[HSE06 hybrid DFT] GaSe, neutral missing Ga atom in a sheet, 36-atom host supercell: calculated widest band gap in the vicinity of the Fermi level = 1.357 eV, total spin moment per cell = 1 μ_B, maximum site-projected spin moment = 0.040 μ_B
[HSE06 hybrid DFT] In5Ga2P6As (P1), neutral Ga vacancy (next to 2 As and 2 P), 28-atom cell: calculated widest band gap in the vicinity of the Fermi level = 0.245 eV, calculated ε(lowest unoccupied) − ε(highest occupied) = 0.000 eV
[HSE06 hybrid DFT] Mg2C3 (Pnnm), Au substituting for Mg, 1 in 12: calculated widest band gap in the vicinity of the Fermi level = 1.313 eV, calculated ε(lowest unoccupied) − ε(highest occupied) = 0.294 eV, total spin moment per cell = 1 μ_B, maximum site-projected spin moment = 0.126 μ_B
[DFT (PBEsol)] K2NiF4-type Ca2SiO4, Se atom occupying an O lattice site (next to 2 Si), 2.78% Se doping: calculated widest band gap in the vicinity of the Fermi level = 3.660 eV, calculated ε(lowest unoccupied) − ε(highest occupied) = 3.660 eV
[HSE06 hybrid DFT] orthorhombic AgSnInSe3 (Cmcm, No. 63), Ge atom occupying a Sn lattice site, 1 in every 6 substituted: calculated widest band gap in the vicinity of the Fermi level = 1.369 eV, calculated ε(lowest unoccupied) − ε(highest occupied) = 1.369 eV
[HSE06 hybrid DFT] monoclinic Hg2Zn2S3Se (Cm, No. 8), Br atom occupying a Se lattice site, 1 in every 4 substituted: calculated widest band gap in the vicinity of the Fermi level = 1.168 eV, calculated ε(lowest unoccupied) − ε(highest occupied) = 0.000 eV
[HSE06 hybrid DFT] TlSe-type InGaTe2 (I4/mcm, No. 140): calculated widest band gap in the vicinity of the Fermi level = 0.292 eV, calculated ε(lowest unoccupied) − ε(highest occupied) = 0.292 eV
[DD-RSH-CAM] monoclinic InVO4 (C2/m), Ta substituting for V (site 1 of 2), 1 in 4: calculated widest band gap in the vicinity of the Fermi level = 6.615 eV, calculated ε(lowest unoccupied) − ε(highest occupied) = 6.615 eV
[r2SCAN0] orthorhombic SrLaAgSe3 (Cmcm, No. 63): calculated widest band gap in the vicinity of the Fermi level = 3.405 eV, calculated ε(lowest unoccupied) − ε(highest occupied) = 3.405 eV
[DD-PBE0] monoclinic La2CrO6 (C2/c, No. 15), Cl atom occupying an O lattice site (site 3 of 3), 1 in every 24 substituted: calculated widest band gap in the vicinity of the Fermi level = 2.742 eV, calculated ε(lowest unoccupied) − ε(highest occupied) = 2.742 eV, total spin moment per cell = 1 μ_B, maximum site-projected spin moment = 0.822 μ_B; vs experimental value: undoped La2CrO6 (C2/c): band gap 2.39 eV (powder, diffuse reflectance absorption edge)
[HSE06 hybrid DFT] triclinic US2O9 (P-1, No. 2): calculated widest band gap in the vicinity of the Fermi level = 4.727 eV, calculated ε(lowest unoccupied) − ε(highest occupied) = 4.727 eV
[HSE06 hybrid DFT] CTGS (Ca3Ga3Si2TaO14), Cl atom occupying an O lattice site (next to 1 Ga and 1 Si), 1 in every 28 substituted: calculated widest band gap in the vicinity of the Fermi level = 5.339 eV, calculated ε(lowest unoccupied) − ε(highest occupied) = 0.000 eV
[r2SCAN meta-GGA] tetragonal Mg2Cd3HgTe6 (P-4m2, No. 115): calculated widest band gap in the vicinity of the Fermi level = 1.212 eV, calculated ε(lowest unoccupied) − ε(highest occupied) = 1.212 eV
[M05-2X] triclinic AgSbS2 (P-1, No. 2): calculated widest band gap in the vicinity of the Fermi level = 4.596 eV, calculated ε(lowest unoccupied) − ε(highest occupied) = 4.596 eV; vs experimental value: AgSbS2 (miargyrite, monoclinic, Cc): band gap 1.72 eV (powder, diffuse reflectance spectroscopy)
[HSE06 hybrid DFT] orthorhombic FrCuO (Cmcm, No. 63), F atom occupying an O lattice site, 12.5% F doping: calculated widest band gap in the vicinity of the Fermi level = 1.395 eV, calculated ε(lowest unoccupied) − ε(highest occupied) = 0.000 eV
[r2SCAN meta-GGA] orthorhombic ZnInNO (Pmc21, No. 26), Ga atom occupying an In lattice site, 1 in every 8 substituted: calculated widest band gap in the vicinity of the Fermi level = 0.266 eV, calculated ε(lowest unoccupied) − ε(highest occupied) = 0.266 eV
[HISS] CaPS3, neutral S antisite on the P site in a sheet, 40-atom host supercell: calculated widest band gap in the vicinity of the Fermi level = 1.840 eV, calculated ε(lowest unoccupied) − ε(highest occupied) = 1.810 eV, total spin moment per cell = 1 μ_B, maximum site-projected spin moment = 0.164 μ_B
[HSE06 hybrid DFT] stannite Cu2CdSiTe4 (I-42m, No. 121): calculated widest band gap in the vicinity of the Fermi level = 1.270 eV, calculated ε(lowest unoccupied) − ε(highest occupied) = 1.270 eV
[HSE06 hybrid DFT] Li2CuO2 (C2/m) (remark: doubtful): calculated widest band gap in the vicinity of the Fermi level = 2.911 eV
[DFT-LDA] rhombohedral Ge2SeTe (R3m, No. 160), Bi atom occupying a Te lattice site, 1 in every 7 substituted (remark: doubtful: it relaxed to a cell whose proportions differ from the given one's by over 8%): calculated widest band gap in the vicinity of the Fermi level = 0.338 eV, calculated ε(lowest unoccupied) − ε(highest occupied) = 0.000 eV
[r2SCAN meta-GGA] monoclinic Mg3ZnO4 (C2/m, No. 12), neutral missing O atom (site 3 of 4), 32-atom host supercell: calculated widest band gap in the vicinity of the Fermi level = 1.515 eV, calculated ε(lowest unoccupied) − ε(highest occupied) = 1.515 eV
[HSE06 hybrid DFT] monoclinic Sn3O4 (P21/c, No. 14), Na atom occupying a Sn lattice site (3-fold site), 1 in every 12 substituted: calculated widest band gap in the vicinity of the Fermi level = 1.976 eV, calculated ε(lowest unoccupied) − ε(highest occupied) = 0.000 eV; vs experimental value: Sn3O4 (P21/c): band gap 2.61 eV (nanostructure, diffuse reflectance)
[DFT (PBEsol)] monoclinic Hf3N4 (C2/m, No. 12), Lu atom occupying a Hf lattice site (site 2 of 2), 1 in every 12 substituted: calculated widest band gap in the vicinity of the Fermi level = 0.882 eV, calculated ε(lowest unoccupied) − ε(highest occupied) = 0.000 eV; vs experimental value: undoped Hf3N4 (cubic Th3P4 type, I-43d): band gap 1.8 eV (nearly direct; spectroscopy combined with theory, soft X-ray spectroscopy)
[HISS] InAlS3, sheet: calculated widest band gap in the vicinity of the Fermi level = 3.730 eV, calculated ε(lowest unoccupied) − ε(highest occupied) = 3.730 eV